Calculations on Zr8C4O (P-4m2) with r2SCAN meta-GGA yield a surface energy of the lowest termination of the easiest face of 1.63 J/m² and a work function of the lowest termination of the easiest face of 3.03 eV. With r2SCAN meta-GGA, we obtain for a (102)-oriented surface of Ag16Ga7SbB8S32 (I-4) a surface energy of 0.3 J/m2. Calculations on Zr2TcTl (Fm-3m) with r2SCAN meta-GGA yield a bulk modulus of 143 GPa. Calculations on a (211)-oriented surface of A15 Ta3Sb (slab: large) with RPBE yield an adsorption energy of H by RPBE of -0.77 eV. With r2SCAN meta-GGA, we obtain for Cd2P2O7 (C2/m) a formation energy of -2.1 eV/atom. With HSE06 hybrid DFT, we obtain for Ba3Al2N4 (Pnna) (temperature: 300) a lattice thermal conductivity along c at 300 K by the Boltzmann equation in HSE06 of 1.59 W/(m K). With GGA-PBEsol, we obtain for WPd72Si23 (P1) a net magnetic moment of 0.0 μB/atom. Calculations on ZnRuO4 (P2/c) with r2SCAN+U yield a shear modulus of 60 GPa and a Young's modulus of 161 GPa. In experiments on GaP (F-43m), the ionisation energy is 6.05 eV. With r2SCAN+rVV10, we obtain for a (320)-oriented surface of gallium phosphide an ionization energy of 5.4 eV. Calculations on PtGeSe (Pca2_1) with HSE06 hybrid DFT yield a theoretical least direct gap of 1.53 eV and a theoretical band gap with spin-orbit coupling of 0.90 eV. Calculations on a (10-10)-oriented surface of Ag2GaAlO4 (P-3m1) with the study of adsorption in HSE06+D4 (starting from r2SCAN's structures) yield an adsorption energy of CO by HSE06+D4 of -0.43 eV, an adsorption energy of H2O by HSE06+D4 of -0.88 eV and an adsorption energy of CO less that of H2O by HSE06+D4 of 0.45 eV. Calculations on Bi2TeO6 (Cmce) with G₀W₀@r2SCAN yield a theoretical band gap by G0W0 of 3.21 eV. Calculations on inverse perovskite Ca3SnO with r2SCAN meta-GGA (remark: with most of the surface rearranged) yield an elongation of the equilibrium shape of 1, a flatness of the equilibrium shape of 1, a share of the equilibrium shape on its main form of face of 51 %, a mean surface energy of the equilibrium shape of 0.976 J/m², a formation energy of a 5 nm particle of -1.638 eV per atom and a sphericity of the equilibrium shape of 0.96. With r2SCAN meta-GGA, we obtain for Nd2Co6Ni6Ge8H (P3m1) (spin-paired calculation) a formation energy of -0.3 eV/atom. With r2SCAN meta-GGA, we obtain for Mg5Ag4 (P6_3/mcm) a bulk modulus of 64 GPa. Calculations on a (100)-oriented surface of MgAg4In (C2/m) with r2SCAN meta-GGA (remark: on (100), next to Ag and Mg) yield an energy of H2O's fragments side by side in r2SCAN of -0.69 eV. Calculations on a (100)-oriented surface of RuBe7Ge8As16 (P1) with r2SCAN meta-GGA (remark: may be polar) yield a surface energy of 0.8 J/m2. Calculations on a (10-10)-oriented surface of CaCoOSe (P6_3mc) with r2SCAN+rVV10 yield an ionization energy of 4.8 eV. With GGA-PBEsol, we obtain for a (110)-oriented surface of A15 Nb3Si a surface energy of 2.4 J/m2. With HSE06 hybrid DFT, we obtain for calcium carbonate (P-1) a theoretical band gap of 6.8 eV. Calculations on a dilute As impurity in Ti2SiN (P6_3/mmc) with r2SCAN meta-GGA yield a heat of solution of As on N's site of 2.65 eV, a heat of solution of As on N's site at saturation of 3.56 eV and a change of volume by one atom of As on N's site of 16.6 Å³. Calculations on a neutral O vacancy in BiAsO4 (I41/a) with PBE0 yield a change of the net moment by a vacancy of 0.00 μB. Experimentally, SrTiO3 (Pm-3m) has a bulk modulus of 168.6 GPa (pulse-echo ultrasonics at ambient conditions). With r2SCAN meta-GGA, we obtain for strontium titanate (R-3) a bulk modulus of 129 GPa. Calculations on MgZrN2 (I4_1/amd) with HSE06 with spin-orbit coupling where it matters, at 300 K yield a density-of-states mass of the electrons in HSE06 of 0.38 mₑ. With r2SCAN meta-GGA, we obtain for SmMg2Si2 (P4/mmm) an elongation of the equilibrium shape of 1.06, a flatness of the equilibrium shape of 1, a mean surface energy of the equilibrium shape of 1.01 J/m², a formation energy of a 5 nm particle of -0.304 eV per atom and a sphericity of the equilibrium shape of 0.92. With r2SCAN+rVV10, we obtain for lead cyanamide (Pnma) (remark: no self-trapped carrier was found) a hole self-trapping energy of 0.00 eV. With r2SCAN+rVV10, we obtain for the neutral O vacancy (VO) in Ba5YO6 (C2/m) a change of the net moment by a vacancy of 0.00 μB. Calculations on La7BiInAl7O24 (P1) with r2SCANh yield a formation energy of -3.3 eV/atom. Experimentally, Nd2Fe12P7 (P-6) has a volume of 13.16 Å³/atom (diffraction). With r2SCAN meta-GGA, we obtain for Nd2Fe12P7 (P-6) a volume of 13 Å³/atom. Measurements on Lu (P63/mmc) find a volume of 29.50 Å³/atom (diffraction). With GGA-PBEsol, we obtain for lutetium (P6_3/mmc) (compare: elements) a volume in PBEsol of 27.47 Å³ per atom, a formation energy in PBEsol of 0.000 eV per atom and a largest moment on an atom in PBEsol of 0.00 μB. Calculations on a (112)-oriented surface of TbNiGa4 (Cmcm) (spin-paired calculation) with r2SCAN meta-GGA yield a work function of 4.2 eV. Calculations on the neutral Co vacancy (VCo) in CoPt8 (I4/mmm) (at the Co-rich extreme) with r2SCAN meta-GGA yield a formation energy of 1.3 eV.